Calculated properties

BaSr<sub>2</sub>Ti<sub>3</sub>O<sub>9</sub> (barium strontium titanium oxide) (space group P-3m1), +2.4% strain along the [11-20] axis, no transverse cell relaxation by r2SCAN → calculated smallest direct gap 2.356 eV
C4H10Se (space group P1) by HSE06+D3(BJ) → calculated smallest direct gap 4.750 eV
Li<sub>2</sub>ZnTi<sub>3</sub>O<sub>8</sub> (lithium zinc titanium oxide) (space group P2<sub>1</sub>3), (001) plane strained biaxially by +1.6%, remaining dimensions unchanged by HSE06 → calculated smallest direct gap 4.949 eV
AlBN2 (space group R3m), on the lattice of GaBN2 by GW (G0W0 from HSE06) → calculated smallest direct gap 6.044 eV
Bi<sub>2</sub>WO<sub>6</sub> (bismuth tungsten oxide) (space group Aea2), (001) plane strained biaxially by -4.5%, remaining dimensions unchanged by GAM → calculated smallest direct gap 1.990 eV
ordered Cd<sub>0.25</sub>Hg<sub>0.75</sub>Te (space group I-42m), under biaxial strain of -1% in the (100) plane by HISS+SOC → calculated smallest direct gap 0.342 eV, energy relative to the unstrained cell 1.240 meV/atom, mean in-plane stress, positive in tension -0.545 GPa
Sn2GeSi5 (space group Amm2) by HSE06 → calculated smallest direct gap 0.850 eV
AsAt<sub>3</sub>P<sub>2</sub>Sr<sub>6</sub> (space group C2/m) by HSE06 → calculated smallest direct gap 2.245 eV
tetradymite (Bi<sub>2</sub>STe<sub>2</sub>) by HSE06+D3 → calculated smallest direct gap 0.709 eV; vs lab value: band gap = 0.22 eV (polycrystal, from the Seebeck coefficient against temperature)
Rb2PdH6 (space group Fm-3m), +0.5% biaxial strain in the (001) plane by HSE06 → calculated smallest direct gap 4.542 eV, energy relative to the unstrained cell 0.071 meV/atom, mean in-plane stress, positive in tension 0.130 GPa
CClN (space group I4mm), at 4.5 GPa by vdW-DF3-opt1 → calculated smallest direct gap 3.968 eV
YAgSn2S4 (space group P2/m) by PBEsol → calculated smallest direct gap 0.657 eV
α-BeCl2 (space group Ibam) by r2SCAN → calculated smallest direct gap 7.354 eV
CKN (space group R3m) by BLYP → calculated smallest direct gap 5.516 eV
CS<sub>2</sub> (space group P4<sub>2</sub>/mnm), at p = 1.5 GPa by r2SCAN0 → calculated smallest direct gap 4.275 eV
B<sub>2</sub>Cs<sub>4</sub>LiNaP<sub>4</sub> (space group Cm) by WC → calculated smallest direct gap 1.909 eV
LaAuSe<sub>2</sub> (lanthanum gold selenide) (space group Pnnm), using the LaAuS<sub>2</sub> cell parameters by HSE06 → calculated smallest direct gap 2.141 eV
orthorhombic CaO<sub>3</sub>Zr, at p = 12 GPa by DD-r2SCANH → calculated smallest direct gap 6.637 eV
PtS<sub>3</sub>Se<sub>5</sub>Sn<sub>3</sub> (space group P3m1) by rev-vdW-DF2 (remark: doubtful: the gap is so narrow that the bands may be crossed or inverted) → calculated smallest direct gap 0.821 eV
MgZnO2 (space group R-3m) by PBE0@PBE → calculated smallest direct gap 5.597 eV; vs lab value: MgZnO2 (alloy, P63mc): band gap = 4.5 eV (film)
AgCuInGaSe4 (space group I-4), +3% biaxial strain in the (100) plane, other dimensions held by HSE06 → calculated smallest direct gap 0.945 eV, energy relative to the unstrained cell 15.48 meV/atom, mean in-plane stress, positive in tension 3.166 GPa
Br<sub>6</sub>CaKNaSr (space group R3) by AM05 → calculated smallest direct gap 4.569 eV
Zn7HgSe7Te (space group P3m1), +2% uniaxial strain along [0001] by PBE0 → calculated smallest direct gap 1.603 eV
PbZrN2 (space group R-3m) by r2SCAN → calculated smallest direct gap 1.329 eV
rhombohedral S (space group R-3), at p = 0.5 GPa by r2SCAN → calculated smallest direct gap 2.466 eV
CaO<sub>8</sub>Se<sub>2</sub>Tl<sub>2</sub> (space group R-3m) by HSE06 → calculated smallest direct gap 5.633 eV
C7H10O5 (space group P21), at 1.5 GPa by r2SCAN+D3(BJ) → calculated smallest direct gap 4.979 eV
orthorhombic Se<sub>2</sub>Si by HSE06@PBE → calculated smallest direct gap 2.857 eV
RbMgCuTe2 (space group I-4m2), +3% uniaxial strain along [110] by WC → calculated smallest direct gap 1.406 eV
GeO<sub>8</sub>SiZr<sub>2</sub> (space group I-4) by HSE06@PBE → calculated smallest direct gap 6.338 eV
P (space group R-3m), at p = 2 GPa by DD-r2SCANH → calculated smallest direct gap 3.359 eV; vs lab value: P (black phosphorus (orthorhombic), Cmce) at ambient pressure: band gap = 0.33 eV (4.4 K, scanning tunneling spectroscopy)
STe<sub>2</sub>Zn<sub>3</sub> (space group P1) by OFR2 → calculated smallest direct gap 0.764 eV